{"compound": "triclinic Pb4 S13 Sb6", "space_group": "P1", "method": "HSE06 hybrid DFT", "calculated min. direct gap [eV]": 1.619}
{"compound": "tetragonal Ca2 Cl1 Fe1 O3", "space_group": "P4/nmm", "system": "+2% biaxial strain in the (001) plane, other dimensions held", "method": "SevenNet-l3i5 (machine-learned potential)", "strain-induced change in total energy [meV per atom]": 8.222, "avg. in-plane stress (+ = tension) [GPa]": 4.202}
{"compound": "hexagonal Cu5 Mo1", "space_group": "P-62m", "system": "on the lattice of MoPd5", "method": "HISS", "calculated band gap [eV]": 0.0}
{"compound": "NbGe2", "space_group": "I4/mmm", "system": "-1.5% biaxial strain in the (001) plane", "method": "r2SCAN meta-GGA", "V/N [Å3/atom]": 16}
{"compound": "Mg5Zr3", "space_group": "I4/mmm", "system": "-4.5% biaxial strain in the (001) plane, other dimensions held", "method": "HSE06 hybrid DFT", "density of states N(E) averaged over approximately E_F ± 0.2 eV [states/eV per atom]": 0.731, "strain-induced change in total energy [meV per atom]": 42.67, "avg. in-plane stress (+ = tension) [GPa]": -7.532}
{"compound": "triclinic C6H10N22O4", "space_group": "P-1", "system": "at 3 GPa", "method": "PET-OMAD-S+D3(BJ) (machine-learned potential)", "V/N [Å3/atom]": 8, "experiment": "C6H10N22O4 (P-1) at ambient pressure: volume 10.11 Å³/atom (173 K, diffraction)"}
{"compound": "hexagonal As2 Ba2 Cu1 Ni1", "space_group": "P-6m2", "method": "MACE-MPA-0 (machine-learned potential)", "stiffness matrix element C44 [GPa]": 32.74, "Poisson's ratio (Hill)": 0.230, "longitudinal sound speed in the polycrystalline material [km s⁻¹]": 4.008, "S-wave velocity of the polycrystalline material [km s⁻¹]": 2.373, "θ_D from elastic constants [K]": 268.0}
{"compound": "orthorhombic Br1 Cl1 H4 Hg2 N2", "space_group": "Pmm2", "method": "DFT-LDA", "remark": "doubtful: it includes the strain energy of another functional's geometry", "formation energy [eV per atom]": -0.5}
{"compound": "NbSiC2", "space_group": "P3m1", "method": "SevenNet-l3i5 (machine-learned potential)", "frequency of the lowest Γ-point optical mode (negative values denote imaginary frequencies) [cm⁻¹]": 39.24}
{"compound": "orthorhombic Ca2 Ge1 Sb2", "space_group": "Cmc21", "method": "rSCAN", "calculated min. direct gap [eV]": 0.493}
{"compound": "CdPbTeO6", "space_group": "P312", "system": "on the lattice of MnPbTeO6", "method": "HSE06 hybrid DFT", "calculated band gap [eV]": 0.0}
{"compound": "tetragonal Ga5 Sc1 Ti4", "space_group": "P4/mmm", "method": "PET-OMat-S (machine-learned potential)", "V/N [Å3/atom]": 16}
{"compound": "monoclinic Hf2 O8 Si1 Sn1", "space_group": "P2/m", "method": "r2SCAN meta-GGA", "V/N [Å3/atom]": 11}
{"compound": "rhombohedral Hg3 Te5 Zn2", "space_group": "R-3m", "method": "r2SCAN meta-GGA", "remark": "doubtful: the k-mesh, or the interpolation on it, may be too coarse", "density of states N(E) averaged over approximately E_F ± 0.2 eV [states/eV per atom]": 0.483}
{"compound": "orthorhombic Hf1 Mg1 O5 Ti1", "space_group": "Cmc21", "system": "+2.4% biaxial strain in the (001) plane", "method": "MACE-MPA-0 (machine-learned potential)", "strain-induced change in total energy [meV per atom]": 13.65, "avg. in-plane stress (+ = tension) [GPa]": 6.953}
{"compound": "trigonal Hf4 S6 Se4 Zr1", "space_group": "P3m1", "method": "rev-vdW-DF2", "V/N [Å3/atom]": 23}
{"compound": "TaP2", "space_group": "P6/mmm", "method": "SCAN", "density of states N(E) averaged over approximately E_F ± 0.2 eV [states/eV per atom]": 0.590, "average v_F [10⁵ m/s]": 7.442}
{"compound": "rhombohedral Cs1 F6 Ta1", "space_group": "R-3m", "method": "r2SCAN meta-GGA", "formation energy [eV per atom]": -3.5}
{"compound": "fcc Pt", "method": "r2SCAN meta-GGA", "V/N [Å3/atom]": 15, "experiment": "volume 15.08 Å³/atom (diffraction)"}
{"compound": "tetragonal N1 Ta8", "space_group": "P42/mnm", "method": "GGA-PBEsol", "stiffness matrix element C33 [GPa]": 326.2, "stiffness matrix element C44 [GPa]": 89.98, "Poisson's ratio (Hill)": 0.340, "longitudinal sound speed in the polycrystalline material [km s⁻¹]": 4.533, "S-wave velocity of the polycrystalline material [km s⁻¹]": 2.234, "θ_D from elastic constants [K]": 294.5}
{"compound": "orthorhombic Ba1 La1 Sr4", "space_group": "Amm2", "method": "r2SCAN meta-GGA", "formation energy [eV per atom]": 0.1}
{"compound": "tetragonal C4 Hg1 N4 Ni1 S4", "space_group": "I-4", "method": "MACE-MPA-0 (machine-learned potential)", "frequency of the lowest Γ-point optical mode (negative values denote imaginary frequencies) [cm⁻¹]": 28.75}
{"compound": "Ba3C", "space_group": "Cmme", "method": "rev-vdW-DF2", "V/N [Å3/atom]": 41}
{"compound": "hexagonal Cu5 Ta1", "space_group": "P-62m", "method": "vdW-DF-cx", "calculated band gap [eV]": 0.0}